Calculated properties

crystal, space group, case, method, remark, formation energy from the elements [eV atom⁻¹], lab value
NbWFe2Co8, "P-4m2, No. 115", (1+1) SL, HSE06, doubtful: it includes the strain energy of another functional's geometry, 0.10, -
Y2PtAl, "Amm2, No. 38", -, LDA, doubtful: it includes the strain energy of another functional's geometry, -0.80, -
SrO2, "C2/c, No. 15", -, MACE-MPA-0 (machine-learned potential), -, -2.08, SrO2 (I4/mmm): formation enthalpy = -153.6 kcal/mol (298 K)
K2InCuCl6, "Fm-3m, No. 225", -, LDA, doubtful: it includes the strain energy of another functional's geometry, -1.48, -
CuAl2Ru2, "P2/c, No. 13", (2+2) SL, PET-OMAD-S (machine-learned potential), -, -0.22, -
Fe2Co2Ni3Pd3, "Pc, No. 7", (2+2) SL, r2SCAN, doubtful: it includes the strain energy of another functional's geometry, 0.02, -
Cr3Cu, "Pm-3n, No. 223", -, SevenNet-0 (machine-learned potential), -, 0.12, -
Ti4CoCuAl4, "P4mm, No. 99", (2+2) SL, r2SCAN, -, -0.41, -
rhombohedral BiAlO3, R3c, -, RPA@r2SCAN, -, -2.33, -
AgAuIn4, "P4/nbm, No. 125", (1+1) SL, r2SCAN, -, -0.13, -
E-phase TiNiSi, -, -, PBEsol, -, -0.92, -
eta carbide (Fe2C), -, -, RPA@PBEsol, doubtful: it includes the strain energy of another functional's geometry, 0.13, "Fe2C (phase not stated): formation enthalpy = 20.6 kJ/mol, or 0.0712 eV/atom (298 K)"
Pd2Te, P63/mmc, -, r2SCAN+rVV10, -, -0.25, -
Al2AsP, P-6m2, 1 + 1 superlattice, r2SCAN, -, -0.37, -
BaSr2TeSeS, "P1, No. 1", (1+1) SL, vdW-DF-cx, doubtful: it includes the strain energy of another functional's geometry, -2.18, -
HfPd3, Pm-3m, -, HSE06, doubtful: it includes the strain energy of another functional's geometry, -1.03, HfPd3 (P63/mmc): formation enthalpy = -354 kJ/mol
TiB, "Pnma, No. 62", -, PBEsol, -, -0.89, formation enthalpy = -160.25 kJ/mol (298 K)
HfNb2, "Cmcm, No. 63", -, BLYP, doubtful: it includes the strain energy of another functional's geometry, 0.05, -
Y4CdPdAg2, "P4/nmm, No. 129", (2+2) SL, PBEsol, -, -0.47, -
CaF2-type NiSi2, -, -, r2SCAN, -, -0.35, "formation enthalpy = -87.7 kJ/mol, or -0.303 eV/atom"
CuCNSe, R3m, -, PET-OMAD-S (machine-learned potential), -, 0.28, -
Hg3ZnS2Te2, P3m1, -, PBEsol, -, -0.21, -
Al2SnBi2, "I4/mmm, No. 139", -, MS-PBEl, doubtful: it includes the strain energy of another functional's geometry, 0.19, -
Ti2Co3Ir3, R-3m, 1 + 1 superlattice, r2SCAN+rVV10, "doubtful: a missing or small moment may come from starting with too little spin, or none", -0.41, -